Computed values

Ga2Al2Se3S in P3m1, 6 GPa by PBE+D3(BJ) -> volume 21 Å³ per atom
Ag2CuSn in Pmm2, +1% uniaxial strain along [010] by PBE -> volume 18 Å³ per atom
B3 aluminum phosphide, uniaxial strain ε = -1.5% along [110] by PBEsol -> volume 20 Å³ per atom
A15 Nb3Si in Pm-3n, at 8 GPa by PBEsol -> volume 16 Å³ per atom [experiment: Nb3Si (Pm-3m) at ambient pressure: volume 18.79 Å³/atom (diffraction)]